* TiWAl in I4mm: MS0 near-Fermi-level density of states (DOS, window half-width ≈ 0.2 eV) 1.030 states/eV per atom, mean Fermi speed 2.397 10⁵ m/s
* Hf₃PbO₈ in Immm: HSE06 (remark: doubtful: the cell and its end members may not have kept one structure) PbO₂–HfO₂ mixing energy (P42/mnm endmembers as reference) 20.52 meV/atom
* NiAl in P2₁3: LDA volume 11.6 Å³/atom; vs experiment: NiAl (Pm-3m): volume = 11.96 Å³/atom (diffraction)
* Ti₄Al₃ in P6/mmm, +3% shear strain between [1-100] and [0001]: MACE-MPA-0 (machine-learned potential) minimum optical phonon frequency ω_min at the Γ point (imaginary modes negative) 103.7 1/cm